- 2H delafossite AgInO₂, (0001) in-plane biaxial strain of -3%: HSE06@PBE calculated energy gap 1.41 eV; vs lab value: AgInO2 (R-3m): optical gap 2.1 eV (from a Tauc plot, at an unstated temperature, by diffuse reflectance, on a powder)
- trigonal TiSi₃C₄ [P3m1, trigonal]: PET-OMat-S (machine-learned potential) GH 112.5 GPa, isotropic Young's modulus in the Voigt–Reuss–Hill (VRH) scheme 281.7 GPa, elastic tensor component C11 393.4 GPa, elastic tensor component C12 101.6 GPa, elastic tensor component C13 77.32 GPa, elastic tensor component C33 404.3 GPa
- orthorhombic Pt₅CoSi₂Ge [Amm2, orthorhombic]: GGA-PBEsol crystallographic density Dx 15.18 g/cm3, average nearest-neighbour interatomic distance 2.374 Å, lattice parameter along the a axis 3.603 Å, lattice constant b 11.28 Å, lattice parameter c 6.263 Å, avg. 1NN shell distance (Pt site) 2.728 Å
- rhombohedral Ag₂Cu₂Al [R3m, rhombohedral], +1.2% axial strain in the [0001] direction: BLYP E(ε) − E(0) 0.650 meV atom⁻¹, uniaxial stress σ (positive in tension) 1.179 GPa
- orthorhombic tridymite (SiO2) [C2221], -1% biaxial strain in the (001) plane: BKS (force field) (remark: without LO-TO splitting) highest optical phonon frequency at Γ 1261 cm⁻¹; vs lab value: unstrained SiO2 (rutile (stishovite), P42/mnm): highest zone-centre phonon 967 cm⁻¹ (Raman scattering)
- Bi2Te3-type In₂Te₃, lattice fixed to that of Sb₂Te₃: LDA density of states within about 0.2 eV of the Fermi energy 0.470 states/eV per atom
- tetragonal Cd₃In [I4/mmm, tetragonal], at a pressure of 8 GPa: LDA density of states within about 0.2 eV of the Fermi energy 0.312 states/eV per atom, average band velocity magnitude at EF 14.53 10⁵ m/s
- tetragonal SrCaTa₂O₆ [I4̄2m, tetragonal]: MACE-MPA-0 (machine-learned potential) average volume per atom 13.0 Å³/atom
- trigonal Hg₂Zn₂S₃Se [P3m1, trigonal]: GGA-PBEsol hole effective mass (harmonic mean over directions) 0.172 m0
- orthorhombic Ba₃ZrTi₂O₉ [Cmmm, orthorhombic], +1.6% axial strain in the [100] direction: PW91 (remark: doubtful: the result may have an error that comes from the set-up or the analysis) average electron effective mass 0.63 m0
- trigonal CoAl₂ [P3̄m1, trigonal]: GGA-PBEsol heat of formation -0.22 eV per atom
- rhombohedral Cd₂AlIn₃O₈ [R3̄m, rhombohedral], (0001) biaxial strain, ε∥ = +3.6%, ε⊥ = 0: GGA-PBE direction-averaged in-plane stress σip (positive for tension) 9.667 GPa
- MnCoPdNi [Pmm2], +4.5% biaxial strain in the (001) plane: GGA-PBEsol net magnetic moment μ 1.58 μ_B/atom
- w-BN, shear strain of +3.38% between the [11̄00] and [112̄0] directions: WC calculated direct gap Eg,dir 7.849 eV; vs lab value: BN (hexagonal (h-BN), P63/mmc): smallest direct gap 6.45 eV (film, doped, 300 K, photocurrent excitation spectroscopy)
- calcite-type VBO₃: AM05 net magnetic moment μ 0.40 μ_B/atom; vs lab value: saturation moment per atom 0.362 μB (single crystal, static magnetisation)
- rhombohedral Ga₅Al₂SbAs₆ [R3m, rhombohedral]: HSE03 calculated direct gap Eg,dir 0.433 eV
- triclinic Hf₄SO₇ [P1, triclinic], -2% axial strain in the [010] direction: SevenNet-l3i5 (machine-learned potential) average volume per atom 12.1 Å³/atom
- CrN [I4/mmm], -1% biaxial strain in the (001) plane: GGA-PBEsol net magnetic moment μ 0.00 μ_B/atom
- monoclinic Mg₂SnSiN₄ [C2, monoclinic]: r²SCAN average volume per atom 12.1 Å³/atom
- rhombohedral Mg₂TiSiO₆ [R3, rhombohedral]: r2SCAN+rVV10 average electron effective mass 2.45 m0
- orthorhombic TiSi₂O₆ [C222, orthorhombic], C222 ordered phase, 33% dissimilar pairs: GGA-PBE relative energy vs. the C222 ordering with 67% heteroatomic pairs 14.19 meV atom⁻¹
- rhombohedral Zr₂NiCo₃ [R3̄m, rhombohedral]: GGA-PBEsol density of states within about 0.2 eV of the Fermi energy 1.253 states/eV per atom, spin polarization near the Fermi level -24.08 %, maximum local spin moment 0.416 μ_B
- cubic Sr₂NiWO₆ [Fm3̄m, cubic], at a pressure of 2 GPa: MACE-MPA-0 (machine-learned potential) average volume per atom 12.7 Å³/atom; vs lab value: Sr2NiWO6 (I4/m) at ambient pressure: volume 12.22 Å³/atom (diffraction)
- Heusler TaRu₂Al [Fm3̄m, cubic]: MS2 average volume per atom 14.4 Å³/atom